Calculated properties

According to r²SCAN, BaPdF5 (C2/c) has a volume per atom of 14.7 Å³/atom.

At the r2SCAN+U level, Fr2Cu3CoF12 (C2/m) shows a volume per atom of 15.2 Å³/atom.

At the r2SCAN+rVV10 level, silver bismuth ditelluride (AgBiTe2) (Pnma) shows a volume per atom of 32.2 Å³/atom. Experiment gives AgBiTe2 (P-3m1) a volume of 29.89 Å³/atom (diffraction).

According to r²SCAN, Y2BiNpO8 (Cmmm) has a volume per atom of 14.8 Å³/atom.

According to r²SCAN, Sr3Al3N5 (P-1) has a volume per atom of 14.7 Å³/atom.

According to r2SCAN+U+rVV10, MnGeBr4 (C2/m) has a volume per atom of 28.1 Å³/atom.

According to r2SCAN+rVV10, Th2AsBr2 (P-3m1) has a volume per atom of 30.3 Å³/atom.

At the r²SCAN level, Ag12AlSn3 (P4/mmm) shows a volume per atom of 18.3 Å³/atom.